Na7Fe3O8 (P-1): theory against experiment

Volume: calculated: r²SCAN+U 13.45 Å³/atom | measured: 13.67 Å³/atom (diffraction); 13.89 Å³/atom (diffraction)